Calculated properties

Within DFT (r2SCAN), Ta₄Nb [P1̄, No. 2] is found to have an a-axis length of 3.306 angstrom, a unit cell dimension b of 5.474 angstrom, a unit-cell edge length c of 5.487 angstrom, a ρ_calc of 15.01 g/cm3, an average nearest-neighbor distance of 2.840 angstrom and a mean nearest-neighbour (NN) distance of niobium for a coordination number of 8 of 2.842 angstrom.

Within DFT (PBEsol), VTiSiC₃ [P3m1, No. 156] is found to have an atomic volume of 11 A^3/atom.

Ti₄Ta₄CrMo [P1̄, No. 2] was studied in optB88-vdW, where its atomic volume equals 17 A^3/atom.

LaMnFePb₂ [I4̄m2, No. 119] was studied in DFT (r2SCAN) (remark: not the ground state), where its lowest optical-branch frequency at the BZ center (negative for an imaginary mode) equals -54.03 cm^-1.

Within DFT (LDA), ZrAl₂Ga [I4/mmm, No. 139] (remark: without LO-TO splitting) is found to have an ω_max(Γ) of 301 cm^-1.

SrMgAg₂ [R3̄m, No. 166] was studied in HISS, where its lowest optical-branch frequency at the BZ center (negative for an imaginary mode) equals 78.92 cm^-1.

thortveitite-type indium germanate [C2/m, No. 12] was studied in DFT (r2SCAN), where its ρ_calc equals 5.665 g/cm3, its average nearest-neighbor distance equals 1.814 angstrom, its a-axis length equals 6.701 angstrom, its unit cell dimension b equals 8.824 angstrom, its unit-cell edge length c equals 4.944 angstrom and its lattice parameter β (conventional cell) equals 102.5 degrees. In experiments on it, a = 6.647, b = 8.773, c = 4.918 Å (300 K, X-ray diffraction, on the paper's own axes).

TlCdRhI₆ [P312, No. 149] was studied in PET-MAD-S 1.6 (machine-learned potential), where its shear modulus (VRH average) equals 5.95 GPa, its aggregate Young's modulus Y (VRH) equals 15.66 GPa, its elastic stiffness constant C11 equals 31.40 GPa, its elastic stiffness constant C12 equals 16.67 GPa, its elastic stiffness constant C13 equals 9.69 GPa and its elastic stiffness constant C33 equals 12.43 GPa.

Within DD-r²SCANH, GaBN2 [P-4m2] is found to have a calculated band gap Eg of 4.9 eV.

Ag₂CdGeS₄ [I4̄, No. 82] was studied in SCAN, where its calculated Eg^dir equals 1.184 eV. In the lab, Ag2CdGeS4 (Pna21) shows a band gap of 2.32 eV (UV/vis/NIR diffuse reflectance).

Sr₂YAuO₆ [Fm3̄m, No. 225] (in the Ba₂YAuO₆ lattice) was studied in DFT (PBEsol) (remark: without LO-TO splitting), where its ω_max(Γ) equals 734 cm^-1.

Within LC-ωPBE, hafnium oxide [P4₂/nmc, No. 137] is found to have an atomic volume of 11 A^3/atom. When HfO2 (P21/c) is measured, the volume is 11.53 Å³/atom (diffraction).

RbBiO₂ [C2/c, No. 15] was studied in DFT (r2SCAN), where its highest Γ-point phonon frequency of the simulation cell equals 553.7 cm^-1.

Within hybrid DFT (HSE06), Mo₂Rh [Fd3̄m, No. 227] is found to have a lowest optical-branch frequency at the BZ center (negative for an imaginary mode) of 67.51 cm^-1.

Ga₃AlP₃Sb [R3m, No. 160] was studied in DFT (r2SCAN), where its atomic volume equals 22 A^3/atom.

AgCN [P6mm] was studied in SevenNet-l3i5+D3(BJ) (machine-learned potential), where its elastic stiffness constant C11 equals 17.40 GPa, its elastic stiffness constant C12 equals 11.32 GPa, its elastic stiffness constant C13 equals -3.59 GPa, its elastic stiffness constant C33 equals 489.9 GPa and its elastic stiffness constant C44 equals -3.71 GPa.

MgY₃O [Pmmm, No. 47] was studied in DFT (PBEsol), where its density of states N(E) averaged over approximately EF ± 0.2 eV equals 0.779 states/eV per atom, its shear modulus (VRH average) equals 37.25 GPa, its aggregate Young's modulus Y (VRH) equals 93.18 GPa, its orientationally averaged unscreened plasma frequency equals 3.559 eV, its bulk resistivity × MFP, directional mean equals 15.47 10⁻¹⁶ Ω m² and its ν_VRH equals 0.251.

rock-salt mercuric oxide was studied in DFT (r2SCAN), where its a-axis length equals 4.857 angstrom, its ρ_calc equals 12.56 g/cm3, its average nearest-neighbor distance equals 2.428 angstrom and its mean nearest-neighbour (NN) distance of mercury for a coordination number of 6 equals 2.428 angstrom. In experiments on HgO (Pnma), the density is 11.14 g/cm³ (298 K).

Ag2NiO2 [R-3m] was studied in DFT (PBEsol), where its E_f equals -0.5 eV/atom.

Within DFT (LDA), MoWO₅ [I4mm, No. 107] is found to have an E_f of -2.2 eV/atom.

Within hybrid DFT (HSE06), W2CuCS2 [P3m1] is found to have a density of states N(E) averaged over approximately EF ± 0.2 eV of 0.398 states/eV per atom.

Li4CuNBrCl [Imm2] was studied in hybrid DFT (HSE06), where its calculated band gap Eg equals 2.5 eV.

ceria (CeO₂) ([001] axis strained uniaxially by -0.75%) was studied in SOGGA, where its calculated band gap Eg equals 2.0 eV. As measured, unstrained CeO2 (Fm-3m) has a band gap of 3.2 eV (approximate value).

CsRbLu₂O₄ [P6̄m2, No. 187] was studied in MACE-MPA-0 (machine-learned potential) (remark: without LO-TO splitting), where its ω_max(Γ) equals 500 cm^-1.